Task: estimate the vdW-DF-cx result for a 2D slab of BN (boron nitride) in P-6m2, no. 187 (4-layer-thick film).
Answer: theoretical minimum direct energy gap 4.383 eV
In the lab, BN (hexagonal (h-BN), P63/mmc) shows a smallest direct gap of 6.45 eV (film, doped, 300 K, photocurrent excitation spectroscopy).

Task: estimate the HSE06@PBE result for a sheet of WSSe in Cm (1 layer).
Answer: theoretical minimum direct energy gap 2.204 eV
In the lab, WSSe (alloy, P63/mmc) shows an optical gap of 1.77 eV (1 layer, micro-photoluminescence peak).

Q: What does DFT-LDA give for MgGeN2 (magnesium germanium nitride) in P3m1, no. 156?
A: The theoretical minimum direct energy gap is 0.231 eV.
In the lab, MgGeN2 (Pna21) shows a band gap of 4.28 eV (film, optical transmittance).

Task: estimate the HSE06@PBE result for the (001) surface of HfZrO4 (HZO) in P2_1, no. 4 (film 10.6 angstroms in thickness).
Answer: theoretical minimum direct energy gap 4.131 eV

Q: What does HSE06 hybrid DFT give for LuF3 (lutetium fluoride) in P-3m1, no. 164?
A: The theoretical minimum direct energy gap is 9.573 eV.

Q: What does PBE0@PBE give for the (010) surface of CsI3 (cesium triiodide) in Pnma, no. 62 (film 13.6 angstroms in thickness)?
A: The theoretical minimum direct energy gap is 3.459 eV.
Experiment gives bulk CsI3 (Pnma) a band gap of 1.79 eV (single crystal).

Q: What does DFT-LDA give for GeSi4 in C2/m, no. 12?
A: The theoretical minimum direct energy gap is 0.829 eV.

Q: What does DFT (PBE) give for the (010) SnGeSiN4 surface in P2_1/m, no. 11 (film 4.7 angstroms in thickness) (remark: doubtful: the gap is so narrow that the bands may be crossed or inverted)?
A: The theoretical minimum direct energy gap is 0.116 eV.

Q: What does HSE06@PBE give for a 2D slab of MoWS4 in Cm, no. 8 (1 layer thick)?
A: The theoretical minimum direct energy gap is 2.374 eV.
Experimentally, bulk MoWS4 (alloy, P63/mmc) has a smallest direct gap of 1.92 eV (80 K, reflectance).

Task: estimate the HSE06@PBE result for the (001) KSbSe2 surface in P2/c, no. 13 (film 6.3 angstroms in thickness).
Answer: theoretical minimum direct energy gap 1.703 eV

Q: What does RPBE give for the (11-20) In2PSb surface in P3m1, no. 156 (film 6.6 angstroms in thickness)?
A: The theoretical minimum direct energy gap is 1.122 eV.

Task: estimate the DFT (PBE) result for the (11-20) surface of Al2PAs in R3m (9.9 Å film).
Answer: theoretical minimum direct energy gap 1.185 eV

Q: What does r²SCAN+D3(BJ) give for the (100) monoclinic gallium oxide surface (film 12.1 angstroms in thickness)?
A: The theoretical minimum direct energy gap is 2.602 eV.
In the lab, bulk Ga2O3 (β, monoclinic, C2/m) shows a smallest direct gap of 4.76 eV.

Task: estimate the HSE03 result for RbKBrI in P4/mmm.
Answer: theoretical minimum direct energy gap 4.801 eV

Q: What does PBEsol+D3(BJ) give for InGa5Te6 in Cm?
A: The theoretical minimum direct energy gap is 0.875 eV.

Task: estimate the r2SCAN meta-GGA result for the (010) surface of Ag3In2BiO6 in C2/m (10.2 Å film).
Answer: theoretical minimum direct energy gap 1.994 eV

Task: estimate the PW91 result for the (100) surface of Li3PS4 (lithium thiophosphate) in I-42m, no. 121 (film 13.9 angstroms in thickness).
Answer: theoretical minimum direct energy gap 2.240 eV

Task: estimate the DFT (PBEsol) result for the (110) surface of rock-salt MgS in Fm-3m (7.3 Å film).
Answer: theoretical minimum direct energy gap 1.806 eV

Q: What does revPBE+D3(BJ) give for the (100) Al3P2As surface in Imm2, no. 44 (film 3.9 angstroms in thickness)?
A: The theoretical minimum direct energy gap is 2.413 eV.

Q: What does HSE06 hybrid DFT give for β-gallium selenide in P6_3/mmc, no. 194?
A: The theoretical minimum direct energy gap is 1.713 eV.
As measured, it has a smallest direct gap of 1.97 eV (powder, diffuse reflectance).

Task: estimate the HSE06@PBE result for the (101) surface of CdIn2Se4 (cadmium indium selenide) in I-42m, no. 121 (film 10.4 angstroms in thickness).
Answer: theoretical minimum direct energy gap 1.814 eV
In experiments on bulk CdIn2Se4 (α, P-42m), the smallest direct gap is 1.64 eV (optical absorption).

Q: What does B3LYP give for the (110) surface of Mg3Zn2O5 in I4/mmm (4.2 Å film)?
A: The theoretical minimum direct energy gap is 4.386 eV.

Q: What does PBEsol0 give for the (100) tetragonal zirconium oxysulfide surface in P4/nmm, no. 129 (film 19.9 angstroms in thickness)?
A: The theoretical minimum direct energy gap is 2.571 eV.

Task: estimate the DFT (PBE) result for the (11-20) Cd2Mg2Se3Te surface in P3m1, no. 156 (film 6.6 angstroms in thickness).
Answer: theoretical minimum direct energy gap 2.038 eV

Q: What does HSE06@PBE give for ZnCdBeSe3 in P3m1, no. 156?
A: The theoretical minimum direct energy gap is 2.016 eV.

Task: estimate the PBE+D3 result for the (001) HT-clinoenstatite magnesium metasilicate surface (film 7.4 angstroms in thickness).
Answer: theoretical minimum direct energy gap 3.246 eV
Experiment gives bulk MgSiO3 (enstatite, Pbca) a band gap of 8.8 eV (300 K, normal-incidence specular reflectance).

Task: estimate the PBE+D3(BJ) result for a (001)-oriented film of SrS (strontium sulfide) (roughly 9 angstroms thick).
Answer: theoretical minimum direct energy gap 2.483 eV

Task: estimate the HSE06@PBE result for the (110) GeSi3 surface in Pmma, no. 51 (6.9 Å slab, dangling bonds saturated with H).
Answer: theoretical minimum direct energy gap 2.606 eV

Q: What does DFT-LDA give for the (110) rock-salt lithium hydride surface (film 14.2 angstroms in thickness)?
A: The theoretical minimum direct energy gap is 2.696 eV.

Q: What does WC give for γ-cesium lead iodide in Pnma, no. 62?
A: The theoretical minimum direct energy gap is 2.498 eV.

Task: estimate the HSE06@PBE result for portlandite CaH2O2.
Answer: theoretical minimum direct energy gap 6.012 eV

Task: estimate the rev-vdW-DF2 result for a sheet of BiSbTe3 in R3m (2 layers).
Answer: theoretical minimum direct energy gap 0.473 eV